[PBEsol] Y2NBi [P4/nmm], +6.75% shear strain between [100] and [001]: N(E) within ~0.2 eV of E_F = 0.112 states/eV per atom, elastic strain energy = 6.774 meV per atom, shear stress = 1.397 GPa
[GW (G0W0 from PBEsol)] fcc antimony [Fm-3m]: N(E) within ~0.2 eV of E_F = 0.680 states/eV per atom, mean magnitude of the group velocity on the Fermi surface = 14.33 10⁵ m/s
[PBEsol] NbRu5NiAl5 [I-4m2]: c33 = 356.6 GPa, c44 = 113.7 GPa, ν_VRH = 0.280, polycrystalline longitudinal sound velocity = 6.708 km/s, v_t (polycrystal) = 3.711 km/s, θ_D from elastic constants = 518.6 K
[mBEEF] GaVO4 [Pnc2] (remark: doubtful): effective mass of electrons = 2.17 m_e
[PET-OMAD-S (machine-learned potential)] Ge₄SnSTe₄ [R-3m]: G_VRH = 28.37 GPa, Young's modulus E in the Hill approximation = 72.12 GPa, c11 = 87.58 GPa, c12 = 27.63 GPa, c13 = 42.42 GPa, c33 = 72.26 GPa
[PBEsol] Hf₂Zn₃Si [Fmmm]: N(E) within ~0.4 eV of E_F = 0.322 states/eV per atom
[optB88-vdW] BiSbSeTe2 [C2], at 2 GPa (remark: doubtful: so small a gap may close between the k-points): calculated band gap = 0.06 eV
[EAM (force field)] Pt₅Cu₇ [Cmmm]: min. optical phonon freq. at Γ (imag. as negative) = 42.15 cm^-1
[PBEsol+D3(BJ)] CH₃Cl₃Sn [Pnma], strained +3.6% in shear between [001] and [010]: calculated band gap = 3.74 eV
[PET-OMat-S (machine-learned potential)] HfTaNbN₃ [P3m1]: min. optical phonon freq. at Γ (imag. as negative) = 89.23 cm^-1
[MEAM (force field)] Pt₂Al₃ [P-3m1], uniaxially strained by +2.4% along [0001], zero transverse strain: min. optical phonon freq. at Γ (imag. as negative) = 128.8 cm^-1
[PET-OMat-S (machine-learned potential)] MgZn₆Te₇ [R3m]: formation enthalpy = -0.53 eV per atom
[vdW-DF] cubic germanium telluride [Fm-3m], at 2 gigapascals: calculated lowest direct band-gap energy E_dir = 0.513 eV
[HSE06] V₈CrMo₃ [C2/m], +1% isotropic strain within the (100) plane: N(E) within ~0.4 eV of E_F = 0.855 states/eV per atom, elastic strain energy = 2.697 meV per atom, half-trace of the in-plane stress tensor (compression negative) = 3.177 GPa
[PBEsol] FeTl₅Cd [Ama2]: formation enthalpy = 0.29 eV per atom
[PET-OMat-S+D3(BJ) (machine-learned potential)] CdZn₅S₆ [R3], uniaxially strained by +4.5% along [11-20], zero transverse strain: elastic strain energy = 13.87 meV per atom, stress along the uniaxial loading direction (positive for tension) = 4.699 GPa
[HSE06] A-type yttrium oxide: calculated band gap = 5.75 eV; vs measured: Y2O3 (Ia-3): optical gap = 5.61 eV (polycrystal, Tauc analysis of the UV absorption edge)
[SevenNet-0 (machine-learned potential)] NbNiAs [P-62m]: incompressibility = 195 GPa
[PBEsol] RuW₃C₂N₂ [P3m1]: formation enthalpy = -0.06 eV per atom
[mTASK] β-magnesium pyrophosphate [C2/m] (remark: doubtful): hole eff. mass (directional harmonic avg.) = 2.388 m_e
[r2SCAN] InGa₂TeSe₂ [P3m1]: calculated band gap = 0.62 eV
[r2SCAN] Al₅N₃As₂ [I4/mmm]: formation enthalpy = -0.35 eV per atom
[r2SCAN] NbW₂Se₆ [Cm] (remark: doubtful: it includes the strain energy of another functional's geometry): formation enthalpy = -0.73 eV per atom
[sX-LDA] WGeO₄ [Pnna], +1% isotropic strain within the (001) plane: calculated lowest direct band-gap energy E_dir = 1.634 eV
[HSE06] CsRbK₄Br₆ [C2/m]: calculated band gap = 5.44 eV
[SCAN] NaBe₄As₃ [R-3m] (remark: doubtful: it includes the strain energy of another functional's geometry): formation enthalpy = -0.29 eV per atom
[r2SCAN] Ca2BO3F [R-3c]: volume per atom = 22.1 Å³ per atom
[MACE-MPA-0 (machine-learned potential)] SrCu2NiF8 [P2/m] (remark: not the ground state; doubtful; without LO-TO splitting): highest-frequency Γ mode without LO–TO splitting = 452 cm^-1
[PBEsol] NbMoCu₂Al₄ [C2]: volume per atom = 14.4 Å³ per atom
[r2SCAN] molybdenum tetrabromide (MoBr₄) [C2/m], uniaxially strained by +1.6% along [001]: calculated band gap = 0.00 eV
[rev-vdW-DF2] Sn3Ge5Se8 [Cm], Cm order with 25% unlike pairs: energy relative to the Cm ordering with 75% unlike pairs = 3.783 meV per atom
[PET-OMAD-S (machine-learned potential)] Ga₆AsBi₅ [R3]: volume per atom = 29.9 Å³ per atom